Simulation summary

According to DFT-PBEsol, the (100) surface of PbB2Se4 in I422 (3.7 Å film) has a conduction band minimum below the vacuum level of 4.42 eV.
At the r2SCAN0 level, a neutral Ni vacancy in HMnNiO3 in Cmc21 (24-atom cell) shows a theoretical energy of the lowest unoccupied state relative to the highest occupied state of 1.493 eV, a net spin magnetization integrated over the cell of 2 μ_B and a largest atomic spin magnetic moment of 3.756 μ_B.
At the DFT-HSE06 level, Na substituting for Ag in chalcopyrite AgInSe2 in I-42d (1 in 8) shows a substitution energy E_sub of -1.49 eV.
According to DFT-PBEsol, Pt substituting for W in BaWO4 in C2/c (1 in 4) has a substitution energy E_sub of 10.49 eV.
According to vdW-DF-cx, InAlNSb (11-20) in P3m1 (7.8 Å thick film) has a γ_surf of 0.37 J/m².
At the DFT-PBEsol level, IrZn2Ge (0001) in P6_3/mmc (16.4 Å thick film) shows a γ_surf of 1.23 J/m².
According to SG4, the (001) surface of GeSi5 in P2/c (16.4 Å film, hydrogen-capped) (remark: doubtful: the cell's symmetry or starting geometry may have kept it from a lower structure) has a theoretical E_gap of 0.65 eV.
According to HSEsol, Sc substituting for Hf (site 2 of 2) in Hf3Ta4C7 in P-1 (1 in 6) has a density of states within about 0.4 eV of the Fermi energy of 0.217 states/eV per atom.
At the DFT (LDA) level, CaNiGe (100) in P4/nmm (10.3 Å thick film) shows a workfunction of 3.53 eV.
At the PBEsol+DMFT level, a hafnium dopant on a niobium site (Hf(Nb)) (site 2 of 2) in MnNb2S4Se2 in P3m1 (1 in every 8 substituted) (remark: not the ground state) shows a maximum long-time d-shell magnetic moment in the paramagnetic phase of 2.920 μ_B and a maximum equal-time d-shell moment of 3.217 μ_B.
At the DFT-HSE06 level, the (001) surface of IrCo in I41/amd (7.4 Å film) (remark: doubtful) shows a workfunction of 5.01 eV.
At the AM05 level, a mercury dopant on an indium site (Hg(In)) (6-fold site) in MgSnIn4S8 in R3m (1 in every 8 substituted) (remark: doubtful: it includes the strain energy of another functional's geometry) shows a substitution energy E_sub of 0.72 eV.
According to WC, an indium dopant on a silicon site (In(Si)) in Fe3Si (triiron silicide) in Fm-3m (x_In = 25%) has a density of states within about 0.4 eV of the Fermi energy of 0.933 states/eV per atom, a spin polarisation near the Fermi level of -0.28 %, a net spin magnetization integrated over the cell of 20.52 μ_B and a largest atomic spin magnetic moment of 2.548 μ_B.
At the RS-DDH level, MoO3-II in P21/m shows a theoretical maximum gap around the Fermi energy of 3.640 eV and a theoretical energy of the lowest unoccupied state relative to the highest occupied state of 3.640 eV. In the lab, MoO3 (orthorhombic, Pnma) shows a band gap of 3.03 eV (powder, UV-vis diffuse reflectance).
According to SG4, the (11-20) surface of Ba2AgCu in R3m (9.2 Å film) has a workfunction of 2.43 eV.
According to PET-OMat-S (machine-learned potential), Cu2CdGeSSe3 (010) in Cm (8.0 Å thick film) has a γ_surf of 0.41 J/m².